With HSE06, we obtain for BTaO4 (space group I41/amd) a calculated band gap of 5.19 eV. With AM05, we obtain for Cu4Ni (space group I4/m) ((001) biaxial strain, ε = -1.2%) a volume of 11.0 Å³/atom. Calculations on BK2O4Sc (space group I-4) with r²SCAN yield a formation energy of -2.61 eV/atom. With r²SCAN, we obtain for ordered Ga0.25Al0.75N (space group Amm2) ((001) biaxial strain, ε = -1.5%) an energy relative to the unstrained cell of 4.761 meV/atom and a mean in-plane stress, positive in tension of -4.701 GPa. Calculations on Y2Se2S (space group P-1) with WC yield a calculated band gap of 1.22 eV. With r²SCAN, we obtain for A15 Mo3Sn (space group Pm-3n) a density of states within about 0.4 eV of the Fermi level of 0.550 states/eV per atom, a shear modulus (Hill average) of 111.5 GPa, a Young's modulus (Hill average) of 288.0 GPa, an elastic constant C11 of 421.6 GPa, an elastic constant C12 of 135.2 GPa and an elastic constant C44 of 94.22 GPa. Calculations on Sc6SiSn2Te3 (space group C2/m) (external pressure of 1 GPa) with r²SCAN yield a density of states within about 0.4 eV of the Fermi level of 0.243 states/eV per atom. Calculations on InOSn3 (space group Pm-3m) ((001) biaxial strain, ε = +1%) with GGA-PBEsol yield a density of states within about 0.2 eV of the Fermi level of 0.393 states/eV per atom, an energy relative to the unstrained cell of 1.595 meV/atom and a mean in-plane stress, positive in tension of 1.146 GPa. With HSE12s, we obtain for diindium pentatelluride (space group I4/m) ((001) biaxial strain, ε = -4.5%) a lowest optical phonon at the zone centre (negative if imaginary) of 44.31 cm⁻¹. Calculations on Hf2Se3TaTe3 (space group P3m1) ((0001) biaxial strain, ε = -4.5%) with r2SCAN+D3(BJ) yield a volume of 24.8 Å³/atom. With MACE-MPA-0 (machine-learned potential), we obtain for N3O4Si2Y3 (space group I-4m2) (remark: without LO-TO splitting) a highest zone-center phonon frequency of 953 cm-1. With revTPSS, we obtain for Ca4MgSTe4 (space group Immm) (remark: doubtful: it includes the strain energy of another functional's geometry) a formation energy of -1.64 eV/atom. With PET-OMat-S (machine-learned potential), we obtain for Sc2SeTe (space group R-3m) (remark: without LO-TO splitting) a highest zone-center phonon frequency of 238 cm-1. Experiment gives GeSe (gamma, hexagonal layered, P63mc) a highest zone-centre phonon of 269 cm⁻¹ (Raman spectroscopy). With BEEF-vdW, we obtain for GeSe (space group R-3m) (remark: doubtful: it relaxed to a cell whose proportions differ from the given one's by over 8%; without LO-TO splitting) a highest zone-center phonon frequency of 247 cm-1. With r²SCAN, we obtain for AlMgRh (space group P-62m) a calculated band gap of 0.00 eV. With RS-DDH, we obtain for MgZn4S3Te2 (space group Imm2) (+1% uniaxial strain along [100]) a calculated smallest direct gap of 2.309 eV. With MN12-SX, we obtain for 1T-hafnium disulphide (external pressure of 4 GPa) a calculated smallest direct gap of 2.647 eV. With MVS, we obtain for Ga4N3As (space group P3m1) (-1.5% uniaxial strain along [1-100]) a density of states within about 0.2 eV of the Fermi level of 0.073 states/eV per atom. With GGA-PBEsol, we obtain for Cu2GeLa6Se14Si (space group P3) (-1.2% axial strain in the [1-100] direction) (remark: doubtful: the cell may not be fully relaxed; without LO-TO splitting) a highest zone-center phonon frequency of 427 cm-1. With RPA@r2SCAN, we obtain for CuPt-ordered Ga0.5Al0.5As a formation energy of -0.55 eV/atom. Calculations on Br3CaIK2 (space group Cm) (+3% axial strain in the [010] direction) with MS0 yield an energy relative to the unstrained cell of 2.867 meV/atom and a uniaxial stress, positive in tension of 0.883 GPa. With GGA-PBEsol, we obtain for BeMg2S4Zn (space group R3m) a volume of 19.5 Å³/atom. Calculations on AlPS2SeTe (space group P1) (1/1 superlattice) with MS2 (remark: doubtful: it includes the strain energy of another functional's geometry) yield a formation energy of -0.44 eV/atom. With r²SCAN, we obtain for NiSn2YZn (space group I-4m2) (at the lattice parameters of YZnNiGe2) a lowest optical phonon at the zone centre (negative if imaginary) of -65.95 cm⁻¹. With PET-OMat-S+D3(BJ) (machine-learned potential), we obtain for ordered Ba0.5Ca0.5As (space group P-6m2) (-1% axial strain in the [1-100] direction) a lowest optical phonon at the zone centre (negative if imaginary) of 85.63 cm⁻¹. With LDA, we obtain for tricalcium silicate (space group P-43m) (remark: without LO-TO splitting) a highest zone-center phonon frequency of 935 cm-1. Calculations on LuScIn4S8 (space group C2/m) (-3% biaxial strain in the (010) plane) with GGA-PBEsol yield a volume of 22.9 Å³/atom. With GGA-PBEsol, we obtain for Co4NiPd3 (space group C222) a volume of 12.2 Å³/atom. With LDA, we obtain for Al2Ga3InN6 (space group Pmm2) a volume of 11.4 Å³/atom. In experiments on GaSe (P63mc), the band gap is 3.0 eV (film, 2 layers, 77 K, scanning tunnelling spectroscopy). With rVV10, we obtain for delta-gallium(II) selenide (+2% axial strain along [11-20] at fixed cross-section) a calculated smallest direct gap of 0.161 eV. With GGA-PBEsol, we obtain for GaInS2Te2Zn (space group P1) a formation energy of -0.49 eV/atom. With r²SCAN, we obtain for Hf2S6Zr (space group Cm) (+2% axial strain along [100] at fixed cross-section) a mean distance to the nearest neighbour of 2.532 Å, a shortest distance from S to its first shell of neighbours of 2.517 Å and a longest distance from S to its first shell of neighbours of 2.668 Å.